MACE-MPA-0 (machine-learned potential) gives Ga3BP3Sb (#38) an atomic volume of 20.2 Å^3/atom.
PBEsol gives barium zinc copper silicide (BaZnCuSi) (#160) an atomic volume of 21.5 Å^3/atom.
PBEsol gives intermetallic MoNb6In (#200) an atomic volume of 17.6 Å^3/atom.
PBE0 predicts that strontium silver arsenide (SrAgAs) (#194) has an atomic volume of 25.0 Å^3/atom. In experiments on it, the volume is 24.55 Å³/atom (diffraction).